{"formula": "hexagonal AgZnPO₄", "sg": "P6₃", "xc": "DFT-r2SCAN", "average volume per atom [Å^3/atom]": 13.2, "expt.": "AgZnPO4 (P21/c): volume 14.08 Å³/atom (296 K, diffraction)"}
{"formula": "orthorhombic TiP₂ (101)", "sg": "Pnma", "xc": "DFT-r2SCAN", "surface energy per unit area [J m-2]": 1.17}
{"formula": "monoclinic GaAlSe₃", "sg": "Cc", "xc": "DFT-HSE06", "computed E_g^dir [eV]": 2.51, "computed band gap including spin-orbit coupling [eV]": 2.46}
{"formula": "monoclinic HgAsI", "sg": "P2₁/m", "xc": "rev-vdW-DF2", "net magnetic moment μ [μ_B/atom]": 0.00}
{"formula": "hexagonal La₃CuSiSe₇ (101̄0)", "sg": "P6₃", "xc": "DFT-r2SCAN", "surface energy per unit area [J m-2]": 0.57}
{"formula": "orthorhombic Pd₅GaAl₂ (221)", "sg": "Cmmm", "xc": "DFT-r2SCAN", "surface energy per unit area [J m-2]": 1.40}
{"formula": "rhombohedral As₂Te₂S", "sg": "R3̄m", "xc": "DD-RSH-CAM with spin-orbit coupling", "computed minimum direct energy gap less the fundamental gap with the dielectric-dependent range-separated hybrid DD-RSH-CAM [eV]": 0.00}
{"formula": "cubic Sc₂Rh₆P", "sg": "Fm3̄m", "case": "F in an interstitial position", "xc": "DFT-r2SCAN", "E_bind (single F interstitial) [eV]": 0.98, "ΔV on adding one F atom [Å^3]": 9.6, "change in total cell magnetisation on addition of one fluorine atom [μ_B]": 0.00}
{"formula": "monoclinic Hg₄GeS₆", "sg": "Cc", "xc": "DFT-HSE06", "E_f [eV per atom]": -0.27}
{"formula": "tetragonal LuAg₄ (310)", "sg": "I4/m", "xc": "DFT-r2SCAN", "surface energy per unit area [J m-2]": 1.27}
{"formula": "BeTe", "sg": "F-43m", "xc": "DFT-HSE06", "computed bandgap energy [eV]": 2.67, "expt.": "band gap 2.8 eV"}
{"formula": "monoclinic CsAgZrTe₃", "sg": "P2₁/m", "xc": "DFT-HSE06", "computed bandgap energy [eV]": 0.70}
{"formula": "rhombohedral LaSiTe₃", "sg": "R3̄", "xc": "r2SCAN+rVV10", "net magnetic moment μ [μ_B/atom]": 0.00}
{"formula": "PbTi3O7", "sg": "P21/m", "case": "neutral Ti vacancy, Ti-rich", "xc": "r2SCAN+rVV10", "ΔE_f [eV]": 12.37}
{"formula": "InGa2AlO6", "sg": "C2/c", "case": "(110) surface", "xc": "r2SCAN+rVV10", "remark": "about 0.6 eV more on a face of like energy", "E_vac − E_CBM (semilocal DFT) [eV]": 4.39, "ionisation potential from a semi-local functional [eV]": 7.14}
{"formula": "ScZr2Sn", "sg": "Cmcm", "xc": "DFT-r2SCAN", "bulk elastic modulus [GPa]": 82}